When tetragonal HfSiO$_4$ (I4$_1$/amd, No. 141) is calculated with r2SCAN, the axial thermal expansivity (1/a)(da/dT) at room temperature is 2.1 ×10⁻⁶ K⁻¹, the axial thermal expansivity (1/b)(db/dT) at room temperature is 2.1 ×10⁻⁶ K⁻¹ and the linear thermal expansion coefficient along the c axis at room temperature is 4.3 ×10⁻⁶ K⁻¹. Experiment gives it a linear thermal expansion coefficient of 3.1 10⁻⁶/K (in the basal plane, 293 to 1293 K) and a linear thermal expansion coefficient of 5.1 10⁻⁶/K (along c, 293 to 1293 K).
We ran r2SCAN+U on orthorhombic BaCr$_2$O$_4$ (Pmmn, No. 59) and found that its rms displacement of O along the a axis at 298 K is 0.073 Å, its √⟨u_b²⟩ of O at 298 K is 0.076 Å and its rms vibrational amplitude of oxygen in the c direction at 298 K is 0.069 Å.